DFT results

Crystal & Space group & Case & Functional & Remark & Result & experiment \\
\hline
AlZnON & #29 & - & hybrid DFT (HSE06) & - & calculated minimum direct energy gap 3.67 eV & - \\
HfNa2Te3 & #12 & - & r²SCAN+rVV10 & - & volume per atom 29.2 Å³ per atom & - \\
In2HgS4 thiospinel & - & - & r²SCAN+rVV10 & - & enthalpy of formation -0.66 eV per atom & - \\
rock-salt NiO & - & - & r²SCAN+U & - & enthalpy of formation -1.23 eV per atom & formation enthalpy = -57.5 kcal/mol (298 K) \\
ZnCu2SiTeS3 & #8 & - & HSE06+D3 & - & enthalpy of formation -0.54 eV per atom & - \\
TiY2N & #71 & NSP calculation & DFT (r2SCAN) & - & volume per atom 21.1 Å³ per atom & - \\
Bi2O6S(10-1) surface & #15 & - & band alignment (HSE06, as a correction to r²SCAN+rVV10) & about 0.9 eV more on a face of like energy & HSE06 minimum band offset relative to rutile TiO2 -1.83 eV; hole barrier Φh from rutile TiO2 at the HSE06 level -1.83 eV & - \\
HfTa2C2 & Immm & interstitial Fe & DFT (r2SCAN) & - & binding energy of a single interstitial Fe atom -3.34 eV; volume occupied by a single inserted Fe atom 11.8 Å3; net cell magnetic moment change ΔM for one added Fe atom 2.09 μ_B & - \\
PdAg18N6Se5O18 & #143 & NSP calculation & DFT (r2SCAN) & - & calculated electronic band gap 0.52 eV & - \\
Cd3O2S(010) surface & #36 & - & DFT (r2SCAN) & - & surface energy σ 0.69 J/m^2 & - \\
Mn6Co5Ga & Cmmm & (001) surface & RPBE & - & RPBE molecular adsorption energy of N2 -0.19 eV & - \\
Mo2Ti3Si3 & #193 & - & r²SCAN+rVV10 & - & enthalpy of formation -0.69 eV per atom & - \\
MoTiAs2 & #26 & - & DFT (r2SCAN) & - & volume per atom 16.7 Å³ per atom & - \\
AuZn3 & P63/mmc & - & DFT (r2SCAN) & - & volume per atom 14.8 Å³ per atom & AuZn3 (Pm-3n): volume = 15.43 Å³/atom (diffraction) \\
SrNb8O14 & Pbam & interstitial N & DFT (r2SCAN) & - & volume occupied by a single inserted N atom 8.7 Å3; net cell magnetic moment change ΔM for one added N atom 0.00 μ_B & - \\
wurtzite-stannite MgCu2SiSe4 & - & - & DD-RSH-CAM with spin-orbit coupling & - & calculated electronic band gap 2.75 eV & - \\
MoBi2O6 & #41 & Cr incorporated on the Bi sublattice & the study of a defect (r²SCAN, against HSE06's band edges) & - & formation energy of the defect with the Fermi level at mid-gap, under growth conditions that favour it 1.17 eV & - \\
IrCuO4(010) surface & #65 & - & DFT (r2SCAN) & on (010), nearest to Cu and O & r2SCAN H2* dissociation barrier 0.25 eV; r²SCAN barrier height Eb for dissociative chemisorption of gaseous H2 0.18 eV; r2SCAN saddle-point energy for H2 dissociation 0.18 eV & - \\
chalcopyrite SnMgAs2(110) surface & - & - & HSE06, as a correction to r²SCAN+rVV10 & about 0.3 eV less on a face of like energy & HSE06-calculated ionization energy (IE) 5.48 eV; E_vac − EC (HSE06) 4.19 eV & - \\
Fe4Ga & I4/m & - & DFT (r2SCAN) & - & crystal density 7.98 g/cm3; energy above the convex hull of competing phases 69 meV atom⁻¹; cohesive energy 4.34 eV per atom; density of states at the Fermi level 0.62 per eV per atom & - \\
ZnAlPSe & R3m & - & r²SCAN+rVV10 & no self-trapped carrier was found & EST (hole) 0.00 eV & - \\
TiTaC2 & R-3m & (10-14) surface & DFT (r2SCAN) & on (10−14), N next to Ta, H to C and Ta & r2SCAN NH3* dissociation barrier 1.12 eV; r²SCAN barrier height Eb for dissociative chemisorption of gaseous NH3 0.27 eV; r2SCAN saddle-point energy for NH3 dissociation 0.271 eV & - \\
Ti2ZnN & Cmcm & - & DFT (r2SCAN) & −2.21 eV on another face & F adsorption energy (r2SCAN) -1.671 eV & - \\
Au4Mg5Ge(105) surface & #123 & - & DFT (r2SCAN) & - & surface energy σ 0.83 J/m^2 & - \\
FeSb2 & #58 & - & DFT (r2SCAN) & - & enthalpy of formation 0.07 eV per atom & formation enthalpy = -15.1 kJ/mol (298 K) \\
elpasolite-type N2H8NaAlF6(111) surface & - & - & DFT (r2SCAN) & perhaps lowered by a distortion & surface energy σ 1.00 J/m^2 & - \\
HgCu2CaBa2O6 & #123 & - & DFT (r2SCAN) & - & crystal density 6.41 g/cm3; energy above the convex hull of competing phases 0 meV atom⁻¹; cohesive energy 4.51 eV per atom & - \\
OsZn15Sn16As24N8 & P1 & (111) surface & DFT (r2SCAN) & - & surface energy σ 0.67 J/m^2 & - \\
Zr3Ba8Sb4O24 & #139 & - & hybrid DFT (HSE06) & - & crystal density 6.57 g/cm3; energy above the convex hull of competing phases -21 meV atom⁻¹ & - \\
GaPd5Dy & #123 & - & DFT (r2SCAN) & 4f moments left out & total magnetic moment per atom 0.00 μB per atom & - \\
InAg2Cs & #59 & - & DFT (r2SCAN) & - & incompressibility 21 GPa & - \\
SnMgAg2Se4 & #121 & - & DD-r²SCANH with spin-orbit coupling & - & DD-r²SCANH direct–fundamental gap difference Eg,dir − Eg 0.00 eV & - \\